{"formula": "zincblende Si₀.₅Ge₀.₅", "xc": "HSE06", "atomic volume [Å³/atom]": 21.4}
{"formula": "ordered Ge₀.₂₅Sn₀.₇₅O₂", "sg": "Pmmm", "xc": "r²SCAN+D3(BJ)", "atomic volume [Å³/atom]": 11.3}
{"formula": "Cd₂MgS₃", "sg": "P3̄m1", "case": "+3% biaxial strain in the (0001) plane", "xc": "PET-MAD-S 1.6 (machine-learned potential)", "atomic volume [Å³/atom]": 20.1}
{"formula": "Cd₂Ir₃Zr₂", "sg": "R3̄m", "case": "-1.2% uniaxial strain along [1-100]", "xc": "PBEsol", "atomic volume [Å³/atom]": 18.4}
{"formula": "TiSe₂ (titanium diselenide)", "sg": "P6₃mc", "case": "-1.6% biaxial strain in the (0001) plane", "xc": "rVV10", "atomic volume [Å³/atom]": 22.4, "lab value": "unstrained TiSe2 (P-3m1): volume 21.60 Å³/atom (diffraction)"}
{"formula": "ZnMgCa", "sg": "I4mm", "xc": "LDA", "atomic volume [Å³/atom]": 22.3}
{"formula": "Ti₂B", "sg": "R3̄m", "xc": "LDA", "atomic volume [Å³/atom]": 13.4}
{"formula": "Cd3HgZn2Te5Se", "sg": "Cm", "xc": "LDA", "atomic volume [Å³/atom]": 30.4}
{"formula": "AgRbH₃", "sg": "I4/mmm", "xc": "HSE06", "atomic volume [Å³/atom]": 16.7}
{"formula": "SnTiSr₂O₆", "sg": "I4/m", "xc": "rigid-ion Morse (force field)", "remark": "doubtful", "atomic volume [Å³/atom]": 12.7}
{"formula": "B2Al4AsSb5", "sg": "P3m1", "xc": "BLYP", "atomic volume [Å³/atom]": 26.5}
{"formula": "ordered ScSb₀.₅P₀.₅", "sg": "P6₃/mmc", "xc": "rSCAN", "atomic volume [Å³/atom]": 22.0}
{"formula": "Cd₂GeSiAs₄", "sg": "I4̄", "case": "at 3 GPa", "xc": "r²SCAN+SOC", "atomic volume [Å³/atom]": 23.6}
{"formula": "PdNi2", "sg": "Fmmm", "xc": "PBEsol", "atomic volume [Å³/atom]": 11.9}
{"formula": "thortveitite (scandium disilicate)", "case": "-2.4% biaxial strain in the (001) plane", "xc": "SevenNet-l3i5 (machine-learned potential)", "atomic volume [Å³/atom]": 11.5, "lab value": "unstrained Sc2Si2O7 (C2/m): volume 11.47 Å³/atom (diffraction)"}
{"formula": "Ba₂AlNbO₆ (barium aluminum niobate)", "sg": "P4/mmm", "xc": "PBEsol", "atomic volume [Å³/atom]": 12.7}
{"formula": "BaMg2N2", "sg": "P-3m1", "xc": "PBEsol", "atomic volume [Å³/atom]": 15.5}
{"formula": "Sn₆SiC", "sg": "P3m1", "xc": "GFN1-xTB (tight binding)", "atomic volume [Å³/atom]": 26.4}
{"formula": "K2ThCu2S4", "sg": "C2/m", "case": "+1% biaxial strain in the (100) plane", "xc": "PBEsol", "atomic volume [Å³/atom]": 22.7}
{"formula": "SnAs (tin arsenide)", "sg": "P6₃/mmc", "xc": "MS1", "atomic volume [Å³/atom]": 24.0}
{"formula": "Zn₅S₂SeTe₂", "sg": "C2/m", "xc": "r2SCAN", "atomic volume [Å³/atom]": 20.1}
{"formula": "B2 PdMn", "case": "+1.2% biaxial strain in the (001) plane", "xc": "MACE-MPA-0 (machine-learned potential)", "remark": "not the ground state", "atomic volume [Å³/atom]": 15.3, "lab value": "unstrained PdMn (Pm-3m): volume 15.63 Å³/atom (diffraction)"}
{"formula": "GaScInB₂N₅", "sg": "Cm", "xc": "PBEsol", "atomic volume [Å³/atom]": 9.9}
{"formula": "FeCr₃Mo₂", "sg": "R3̄m", "case": "-3% uniaxial strain along [11-20]", "xc": "r2SCAN", "atomic volume [Å³/atom]": 12.5}